DFT results

DFT-LDA gives SnSi2C3 (Imm2) a volume of 11.7 Å³ per atom.
DFT (PBEsol) predicts that Rh4YP3 (P4/mmm) has a volume of 14.6 Å³ per atom.
PET-OMAD-S (machine-learned potential) gives PbSnGe2 (Pmc21) (-1.6% (001) biaxial strain) a volume of 29.4 Å³ per atom.
HSE06 hybrid DFT predicts that Sr2SbI (R-3m) has a volume of 40.4 Å³ per atom.
MACE-MPA-0 (machine-learned potential) predicts that delafossite LaCuO2 (R-3m) has a volume of 18.4 Å³ per atom. In experiments on it, the volume is 18.10 Å³/atom (diffraction).
r2SCAN+D3(BJ)+SOC gives Ga2AgAu2Lu (P-3m1) a volume of 17.9 Å³ per atom.
DFT (PBEsol) predicts that NaFe2BiO6 (R3) has a volume of 10.4 Å³ per atom.
DFT-LDA predicts that TlNaTeSe4 (Cm) has a volume of 26.3 Å³ per atom.
PET-MAD-S 1.6+D3(BJ) (machine-learned potential) gives ordered Ba0.5Ca0.5HOAt (Cm) a volume of 25.5 Å³ per atom.
DFT (PBEsol) gives Ca2N2F (C2/c) (+1% (001) biaxial strain) a volume of 14.7 Å³ per atom.
DFT (PBEsol) gives TiWNb2C4 (Cm) a volume of 10.9 Å³ per atom.
OFR2 gives Hf3Pt2Au (P4/mmm) a volume of 18.2 Å³ per atom.
optB88-vdW predicts that TiHfSi (I4/mmm) has a volume of 17.2 Å³ per atom.
PET-OMAD-S (machine-learned potential) predicts that zincblende aluminium phosphide (+2% [110] uniaxial strain) has a volume of 20.6 Å³ per atom.
DFT-LDA predicts that BiPTe2S (P2/m) has a volume of 26.7 Å³ per atom.
DFT-LDA gives NbRuCuAl (F-43m) a volume of 13.9 Å³ per atom.